GFN1-xTB (tight binding) predicts that InBi2Te4 (space group R3m) (R3m order with 30% unlike pairs) (remark: doubtful: it includes the strain energy of another functional's geometry) has a ΔE relative to the R-3m ordered structure (40% unlike pairs) of 25.98 meV per atom.

MACE-MPA-0 (machine-learned potential) predicts that MnNi$_7$ (space group P4/mmm) has a B$_0$ of 198 GPa.

PBEsol gives BaCuZn2 (space group Cmcm) (+1.5% uniaxial strain along [100], other dimensions held) a density of states N(E) averaged over approximately E$_F$ ± 0.2 eV of 0.513 states/eV per atom, an E$_{strain}$ of 1.321 meV per atom and a σ (uniaxial, tension positive) of 1.228 GPa.

rev-vdW-DF2 gives Mg4Sc6HfZr (space group I4/mmm) (-2% biaxial strain in the (001) plane) a density of states N(E) averaged over approximately E$_F$ ± 0.4 eV of 1.127 states/eV per atom.

HSE06 predicts that Ta$_4$Ir (space group I4/m) has a density of states N(E) averaged over approximately E$_F$ ± 0.2 eV of 0.446 states/eV per atom.

r2SCAN predicts that Pb$_3$Au$_2$Zn$_2$P$_4$ (space group P-3m1) has a unit-cell edge length a of 4.148 Å, a cell parameter along the c axis of 16.09 Å, a ρ of 8.798 g/cm³, a mean nearest-neighbour distance of 2.633 Å, a shortest Pb nearest-neighbour distance of 3.095 Å and a first-shell Pb bond distance (max.) of 3.554 Å.

r2SCAN gives ZnCdMnNbO6 (space group P1) (spins alternating (100) planes) a maximum local spin moment of 3.379 μB and a total energy relative to the ferromagnetically initialized calculation of -1.71 meV per Mn atom.

PBEsol gives NiCu3Al3 (space group R3m) a density of states N(E) averaged over approximately E$_F$ ± 0.2 eV of 0.334 states/eV per atom.

WC predicts that chalcopyrite CdSnAs$_2$ (space group I-42d) (+3% (001) biaxial strain) has a calculated energy gap of 0.00 eV. Experimentally, unstrained CdSnAs2 (I-42d) has a band gap of 0.26 eV.

r2SCAN gives BeCdSnO$_4$ (space group P-42$_1$m) an atomic volume of 12.7 A^3/atom.

SCAN gives W$_3$Pd$_2$ (space group I4/mmm) a density of states N(E) averaged over approximately E$_F$ ± 0.2 eV of 0.685 states/eV per atom.

HSE06 gives YTaN$_2$O (space group P4mm) (under 10 GPa) a calculated energy gap of 1.79 eV. As measured, YTaN2O (alloy, Pnma) at ambient pressure has a band gap of 2.1 eV (diffuse reflectance).